Calculated properties

Calculations on As1 Co1 Mn1 P7 in Cc with DFT-PBE yield a unit cell dimension a of 5.121 Å, a lattice constant b of 10.54 Å, a lattice constant c of 11.37 Å and a conventional unit-cell parameter β of 91.80 °.

Calculations on C17H13F3O5S in P-1 (under 2 GPa) with rVV10 yield a unit cell dimension a of 7.730 Å, a lattice constant b of 9.041 Å, a lattice constant c of 10.90 Å, a density of 1.812 g/cm^3, a mean NN distance of 1.220 Å and a minimum first-shell distance around S of 1.440 Å.

With DFT (r2SCAN), we obtain for Nb5Ir in Cmmm (at 8 GPa) a unit cell dimension a of 4.518 Å, a lattice constant b of 9.685 Å, a lattice constant c of 4.545 Å, a density of 10.97 g/cm^3, a mean NN distance of 2.766 Å and a minimum first-shell distance around Nb of 2.763 Å.

With DFT (r2SCAN), we obtain for Sr2GeO4 in Fddd a unit cell dimension a of 6.587 Å, a lattice constant b of 10.48 Å, a lattice constant c of 13.07 Å, a density of 4.589 g/cm^3, a mean NN distance of 1.974 Å and a minimum first-shell distance around O of 1.771 Å.

With DFT (r2SCAN), we obtain for Cu2 Hf1 In2 Ni2 Ti1 in P-4m2 (P-4m2 chemical order, 100% hetero-pairs) a unit cell dimension a of 4.389 Å, a lattice constant c of 6.213 Å, a density of 9.719 g/cm^3 and a mean NN distance of 2.671 Å.

With r²SCAN+D3(BJ), we obtain for anorpiment (diarsenic trisulfide) a unit cell dimension a of 5.752 Å, a lattice constant b of 8.807 Å, a lattice constant c of 10.28 Å, a density of 3.319 g/cm^3, a mean NN distance of 2.260 Å and a minimum first-shell distance around As of 2.253 Å. When it is measured, a = 5.758, b = 8.717, c = 10.268 Å (single crystal, single-crystal X-ray diffraction, on the paper's own axes). When As2S3 (orpiment, P21/c) is measured, the density is 3.49 g/cm³ (from X-ray cell).

With hybrid DFT (HSE06), we obtain for Cl6 Rb2 Se1 in Fm-3m a unit cell dimension a of 10.20 Å, a density of 2.894 g/cm^3 and a mean NN distance of 2.666 Å. Measurements on it find a = 9.98 Å (K2PtCl6 type) and a density of 3.07 g/cm³ (cubic I1_1).

With HSE06+D3, we obtain for C6H2B2Cl2Se4 in P-1 (under 2 GPa) a unit cell dimension a of 3.925 Å, a lattice constant b of 7.059 Å, a lattice constant c of 10.04 Å, a density of 2.954 g/cm^3 and a mean NN distance of 1.521 Å.

With r²SCAN+D3(BJ), we obtain for hafnium zirconium tin sulfide (Hf2ZrSnS8) in P1 a unit cell dimension a of 6.957 Å, a lattice constant b of 7.280 Å, a lattice constant c of 11.29 Å, a density of 5.031 g/cm^3, a mean NN distance of 2.534 Å and a minimum first-shell distance around Zr of 2.542 Å.

With DFT (r2SCAN), we obtain for niobium vanadium silicide (NbV2Si) in Ama2 a unit cell dimension a of 4.881 Å, a lattice constant b of 6.807 Å, a lattice constant c of 6.792 Å, a density of 6.560 g/cm^3, a mean NN distance of 2.444 Å and a minimum first-shell distance around V of 2.335 Å.

Calculations on disodium chromate (Na2CrO4) in R-3 (under biaxial strain of +0.5% in the (0001) plane) with DFT (r2SCAN) yield a unit cell dimension a of 14.86 Å, a lattice constant c of 9.902 Å, a density of 2.557 g/cm^3, a mean NN distance of 1.826 Å, a minimum first-shell distance around O of 1.637 Å and a largest O–ligand distance in the first coordination shell of 1.650 Å. In experiments on unstrained Na2CrO4 (orthorhombic, Cmcm), the density is 2.72 g/cm³ (298 K).

Calculations on carbon diselenide (CSe2) in Pa-3 with r²SCAN+rVV10 yield a unit cell dimension a of 7.062 Å, a density of 3.205 g/cm^3, a mean NN distance of 1.692 Å, a minimum first-shell distance around C of 1.692 Å and a largest C–ligand distance in the first coordination shell of 1.692 Å.